DFT results

AM05 predicts that Cu6AlBi (space group P-6m2) has a DOS near E_F (about ±0.4 eV) of 0.312 states/eV per atom.

DFT (r2SCAN) predicts that alpha-tin (space group Fd-3m) has a DOS near E_F (about ±0.4 eV) of 0.055 states/eV per atom, a Voigt–Reuss–Hill shear modulus of 25.15 GPa, a modulus of elasticity (Hill average) of 63.13 GPa, a c11 of 66.61 GPa, a c12 of 31.16 GPa and a c44 of 31.80 GPa. In experiments on Sn (Fd-3m), the C11 is 69 GPa (gray tin, 300 K), the C12 is 29 GPa (diamond) and the C44 is 36.2 GPa (gray tin, 300 K). In experiments on Sn (I41/amd), the shear modulus is 18 GPa and the Young's modulus is 53.94 GPa (polycrystal, 298 K).

DFT (PBEsol) gives the F_H defect in fluorite-type lutetium dihydride (1 in every 16 substituted) a DOS near E_F (about ±0.4 eV) of 0.207 states/eV per atom.

PBE+D3(BJ) predicts that the Cl_S defect in HfSTe (space group P3m1) (1 in every 9 substituted) has a DOS near E_F (about ±0.4 eV) of 0.265 states/eV per atom.

DFT (PBEsol) predicts that the V_Yb⁰ defect in YbSi (space group Cmcm) (supercell of 32 atoms) has a DOS near E_F (about ±0.4 eV) of 0.372 states/eV per atom.

DFT (PBEsol) gives CoNi3Si8 (space group Cmmm) a DOS near E_F (about ±0.4 eV) of 0.193 states/eV per atom.

DFT (PBE) gives WZr2MoSe8 (space group Pmm2) a DOS near E_F (about ±0.4 eV) of 0.562 states/eV per atom.

PBEsol+D3(BJ) gives Ga2AsSb (space group P3m1) a DOS near E_F (about ±0.4 eV) of 0.056 states/eV per atom.

DFT (PBE) gives Fe5NiC2 (space group C2) a DOS near E_F (about ±0.4 eV) of 0.832 states/eV per atom, a degree of spin polarisation around E_F of -40.90 % and a largest on-site spin moment of 2.000 Bohr magnetons.

GFN1-xTB (tight binding) gives the P_Se defect (site 4 of 8) in NbW2MoSe8 (space group P3m1) (1 in every 24 substituted) a DOS near E_F (about ±0.4 eV) of 0.401 states/eV per atom.

DFT (PBE) gives the Hf_Lu defect in lutetium nitride (space group I4/mmm) (doped with 25% hafnium and biaxially strained by -0.8% in the (001) plane) (remark: doubtful) a DOS near E_F (about ±0.4 eV) of 0.141 states/eV per atom.

DFT (r2SCAN) gives HfZr2AlC4 (space group Pmmm) a DOS near E_F (about ±0.4 eV) of 0.358 states/eV per atom.

DFT (PBE) gives the V_Mg⁰ defect in Au3Mg2 (space group P-3m1) (supercell of 30 atoms) a DOS near E_F (about ±0.4 eV) of 0.311 states/eV per atom.

DFT (PBEsol) predicts that a (10-10)-oriented surface of hcp zirconium (film thickness 11.0 Å) has a DOS near E_F (about ±0.4 eV) of 1.388 states/eV per atom.

DFT (r2SCAN) predicts that As substituting for Te in MnTe2 (space group Pa-3) (1 in 16) (remark: not the ground state) has a DOS near E_F (about ±0.4 eV) of 0.470 states/eV per atom, a degree of spin polarisation around E_F of -0.40 %, a total magnetic moment per cell of 26.11 Bohr magnetons and a largest on-site spin moment of 3.623 Bohr magnetons.

DFT (PBE) gives the As_Pb defect in TaPbSe2 (space group P-6m2) (25% As doping) a DOS near E_F (about ±0.4 eV) of 0.335 states/eV per atom.

DFT (r2SCAN) gives YTh3 (space group Pm-3m) a DOS near E_F (about ±0.4 eV) of 1.513 states/eV per atom.

DFT (LDA) predicts that the V_Ag⁰ defect in KMo2AgC2 (space group P-6m2) (supercell of 24 atoms) has a DOS near E_F (about ±0.4 eV) of 0.689 states/eV per atom.

DFT (PBE) predicts that a neutral Cu vacancy in Mo2CuAl5 (space group P4/mmm) (32-atom cell) has a DOS near E_F (about ±0.4 eV) of 0.221 states/eV per atom.

DFT (PBE) gives V2WC3 (space group P-62c) a DOS near E_F (about ±0.4 eV) of 0.754 states/eV per atom.

DFT (LDA) predicts that the V_Si⁰ defect in SnGe6Si (space group P3m1) (supercell of 32 atoms) has a DOS near E_F (about ±0.4 eV) of 0.214 states/eV per atom.

r²SCAN+rVV10 gives W2TiMoO8 (space group Cm) a DOS near E_F (about ±0.4 eV) of 0.279 states/eV per atom.

PBE+D3(BJ) gives the H_i⁰ defect in 1T-platinum diselenide (supercell of 27 atoms) a DOS near E_F (about ±0.4 eV) of 0.276 states/eV per atom.

DFT (PBEsol) predicts that SrScB4C4 (space group P4/m) has a DOS near E_F (about ±0.4 eV) of 0.123 states/eV per atom.